1. rock-salt ZrC (space group Fm-3m): r2SCAN meta-GGA mean density of states in a window of roughly ±0.2 eV centred on E_F 0.133 states/eV per atom, Hill shear modulus 172.7 GPa, Young's modulus (Voigt–Reuss–Hill average) 414.6 GPa, single-crystal elastic constant C11 475.6 GPa, single-crystal elastic constant C12 108.3 GPa, single-crystal elastic constant C44 165.7 GPa; vs measured: shear modulus = 170 GPa (cubic, polycrystal, 293 K), Young's modulus = 402 GPa (nanoindentation), C11 = 472 GPa (single crystal, 298 K, carbon-deficient, ZrC0.89 to ZrC0.94), C12 = 98.7 GPa (rock salt, single crystal), C44 = 160 GPa (roughly, at room temperature, from phonon dispersion curves)
2. InGa2Se4 (space group P-42m): r2SCAN meta-GGA mean density of states in a window of roughly ±0.2 eV centred on E_F 0.324 states/eV per atom